Computed values

1. CaCoBO4 in Ccc2: PBE+U average volume per atom 13.8 Å^3/atom
2. defect chalcopyrite CdIn2Te4: AM05 average volume per atom 35.5 Å^3/atom; vs observed: volume = 34.10 Å³/atom (diffraction)